Calculated properties

CaSn2Br6 (R-3m), on the lattice of CaPb2Br6 | PBE0 | calculated Eg^dir: 3.662 eV
Cl6RbSbSr (P312, no. 149), on the lattice of RbCaSbCl6 | AM05 | calculated bandgap: 3.6 eV
Ca2HfZrN4 (P2/m) | LDA (remark: doubtful: the gap is so narrow that the bands may be inverted) | hole effective mass (harmonic mean over directions): 0.382 mₑ
LiO4RbW (I-4, no. 82), -3.6% uniaxial strain along [001] | LDA | calculated Eg^dir: 5.228 eV
CaCu (Cmcm) | LDA (remark: without LO-TO splitting) | highest Γ-point phonon frequency: 216 cm^-1
CdZnSe2 (Pmc21) | evGW@r²SCAN | calculated bandgap: 2.2 eV; vs experimental value: CdZnSe2 (alloy, F-43m): band gap 2.1 eV (experimental value quoted from Adachi's 2009 compilation)
Br4CdCl2IrRb (C2, no. 5) | PBEsol | volume: 32 Å³ per atom
B2 AuMg, +2.25% biaxial strain in the (001) plane | AM05 | density of states within about 0.2 eV of the Fermi energy: 0.284 states/eV per atom | Fermi-surface average of vF: 13.36 10⁵ m/s
ScSiZn2 (P4/mmm, no. 123) | r2SCAN | room-temperature resistivity: 10 uOhm cm
PdPtSi (F-43m, no. 216) | HSEsol (remark: without LO-TO splitting) | highest Γ-point phonon frequency: 333 cm^-1
RbSe4TlY2 (P-6m2, no. 187) | PET-MAD-S 1.6 (machine-learned potential) | elastic modulus C44: 21.85 GPa | isotropic Poisson ratio (VRH): 0.243 | longitudinal sound velocity vl (polycrystalline): 3.599 km s⁻¹ | transverse acoustic velocity vT in polycrystalline form: 2.097 km s⁻¹ | Debye temperature derived from elastic moduli: 222.9 K
Cu2Y2Zn (Immm, no. 71), on the lattice of Y2Pt2Zn | r2SCAN | mean NN distance: 2.701 angstrom | ⟨dNN⟩ (Cu site, 10-fold coordination): 2.905 angstrom